| Compound | Space group | Case | Functional | Remark | Result | lab value |
|---|---|---|---|---|---|---|
| HfSi2O6 | C222 | - | mBJ | - | electron effective mass 5.33 m₀ | - |
| NbP | I4_1md | (001)-plane biaxial strain: +1.6% | DFT-PBE | without LO-TO splitting | maximum zone-center phonon frequency (no LO-TO splitting) 378 cm^-1 | unstrained NbP (I41md): highest zone-centre phonon = 391 cm⁻¹ (single crystal, Raman at room temperature) |
| Ba2TiSnO6 | P4/mmm | +2.4% uniaxial strain along [001] | LDA+U | - | volume 13.1 Å3/atom | - |
| In6GaAs7 | R3m | (0001)-plane biaxial strain: -0.5% | DFT-PBE | - | a-axis length 4.314 Å; c 74.55 Å; mass per unit volume 5.320 g/cm³; mean nearest-neighbour (NN) spacing 2.630 Å; shortest As–X distance (X in the first shell) 2.495 Å; maximum first-shell As–neighbour separation r_max 2.684 Å | - |